DFT results

Mg2ScNi9 (R-3m), +1% biaxial strain in the (0001) plane / r²SCAN / a-axis length: 4.782 angstrom / lattice parameter c: 23.22 angstrom / D_calc: 6.736 g cm⁻³ / average nearest-neighbor distance ⟨d_NN⟩: 2.471 angstrom / shortest Sc–neighbor distance in the first coordination shell: 2.761 angstrom / maximum first-shell bond length around scandium: 3.317 angstrom
tetragonal intermetallic Zr2MnAg (P4/mmm), at 7.5 GPa / PBEsol / a-axis length: 4.534 angstrom / lattice parameter c: 3.248 angstrom / D_calc: 8.585 g cm⁻³ / average nearest-neighbor distance ⟨d_NN⟩: 2.789 angstrom / mean Ag-site bond distance (CN = 8): 2.789 angstrom
rhombohedral Ga2AlB2N5 (R3m), at 9 GPa / r²SCAN / a-axis length: 2.905 angstrom / lattice parameter c: 35.77 angstrom / D_calc: 4.917 g cm⁻³ / average nearest-neighbor distance ⟨d_NN⟩: 1.680 angstrom / shortest N–neighbor distance in the first coordination shell: 1.489 angstrom / maximum first-shell bond length around nitrogen: 1.911 angstrom
scheelite SrWO4 (I41/a) / HSE06 / a-axis length: 5.457 angstrom / lattice parameter c: 12.01 angstrom / D_calc: 6.231 g cm⁻³ / average nearest-neighbor distance ⟨d_NN⟩: 1.920 angstrom / shortest Sr–neighbor distance in the first coordination shell: 2.595 angstrom / maximum first-shell bond length around strontium: 2.636 angstrom; vs experiment: a = 5.405, c = 11.9 Å (tetragonal), density = 6.35 g/cm³ (scheelite, calculated from X-ray cell)
tetragonal UAsS (I4/mmm) / PBEsol / a-axis length: 3.820 angstrom / lattice parameter c: 15.67 angstrom / D_calc: 10.02 g cm⁻³ / average nearest-neighbor distance ⟨d_NN⟩: 2.714 angstrom; vs experiment: UAsS (PbFCl type, P4/nmm): density = 9.326 g/cm³ (X-ray diffraction)
orthorhombic rhodium nitride RhN2 (Pnnm), +1.6% uniaxial strain along [010] / r²SCAN / a-axis length: 4.005 angstrom / unit cell dimension b: 4.946 angstrom / lattice parameter c: 2.818 angstrom / D_calc: 7.791 g cm⁻³ / average nearest-neighbor distance ⟨d_NN⟩: 1.571 angstrom / shortest N–neighbor distance in the first coordination shell: 1.304 angstrom; vs experiment: RhN2 (Pnnm): a = 3.982, b = 4.858, c = 2.834 Å (on the paper's own axes)
defect chalcopyrite CdAl2Se4 / r²SCAN / a-axis length: 5.821 angstrom / lattice parameter c: 10.76 angstrom / D_calc: 4.393 g cm⁻³ / average nearest-neighbor distance ⟨d_NN⟩: 2.436 angstrom / shortest Al–neighbor distance in the first coordination shell: 2.398 angstrom / maximum first-shell bond length around aluminum: 2.399 angstrom; vs experiment: a = 5.747, c = 10.68 Å (defect chalcopyrite, 298 K), density = 4.54 g/cm³ (tetragonal, chalcopyrite type, calculated from X-ray cell)
trigonal intermetallic TiTaNbMo6 (P312) / r²SCAN / a-axis length: 7.737 angstrom / lattice parameter c: 2.806 angstrom / D_calc: 10.24 g cm⁻³ / average nearest-neighbor distance ⟨d_NN⟩: 2.724 angstrom / shortest Mo–neighbor distance in the first coordination shell: 2.709 angstrom / maximum first-shell bond length around molybdenum: 2.806 angstrom
WCrO6 (P4/nmm), at 15 GPa / r²SCAN / a-axis length: 5.046 angstrom / lattice parameter c: 7.658 angstrom / D_calc: 5.653 g cm⁻³ / average nearest-neighbor distance ⟨d_NN⟩: 1.740 angstrom / shortest O–neighbor distance in the first coordination shell: 1.613 angstrom / maximum first-shell bond length around oxygen: 1.829 angstrom
tetragonal intermetallic CoPd2 (I4/mmm) / r²SCAN / a-axis length: 2.709 angstrom / lattice parameter c: 11.31 angstrom / D_calc: 10.87 g cm⁻³ / average nearest-neighbor distance ⟨d_NN⟩: 2.619 angstrom
cubic intermetallic HfCu4Zn (F-43m) / PBEsol / a-axis length: 6.819 angstrom / D_calc: 10.44 g cm⁻³ / average nearest-neighbor distance ⟨d_NN⟩: 2.545 angstrom
rhombohedral lithium nitride LiN3 (R-3m) / PBEsol / a-axis length: 3.244 angstrom / lattice parameter c: 14.29 angstrom / D_calc: 1.873 g cm⁻³ / average nearest-neighbor distance ⟨d_NN⟩: 1.442 angstrom / shortest Li–neighbor distance in the first coordination shell: 2.224 angstrom / maximum first-shell bond length around lithium: 2.224 angstrom; vs experiment: LiN3 (monoclinic, C2/m): density = 1.83 g/cm³